[rev-vdW-DF2] tin ditelluride in No. 186: volume = 31 A^3/atom
[SG4] AlHf₄C₂Se in No. 187, biaxially strained by +0.75% in the (0001) plane: volume = 16 A^3/atom
[PBEsol+D3] GaSrSiH in No. 156, biaxially strained by -2.4% in the (10-10) plane: volume = 17 A^3/atom [lab value: unstrained GaSrSiH (P3m1): volume = 19.00 Å³/atom (diffraction)]
[HSE06] Ga₅As₂Sb₃ in No. 119, uniaxial strain ε = +1.6% along [110]: volume = 27 A^3/atom
[WC] TiMgCl₆ in No. 148: volume = 22 A^3/atom
[MACE-MPA-0 (machine-learned potential)] Np₃Se₄ in No. 220, uniaxial strain ε = +1.2% along [001]: volume = 24 A^3/atom [lab value: unstrained Np3Se4 (I-43d): volume = 24.56 Å³/atom (diffraction)]
[HSEsol] SnHf₃O₂ in No. 12: volume = 15 A^3/atom
[r2SCAN] Co₂TiHfB₆ in No. 12, under 10 GPa pressure: volume = 8 A^3/atom
[PET-OMat-S (machine-learned potential)] Al₆NiCu₃ in No. 38: volume = 14 A^3/atom
[GAM] CuV₃Hf₂ in No. 166: volume = 16 A^3/atom
[r2SCAN] TaAuBr₆ in No. 148, under 8 GPa pressure: volume = 24 A^3/atom
[SOGGA11] YC in F-43m: volume = 20 A^3/atom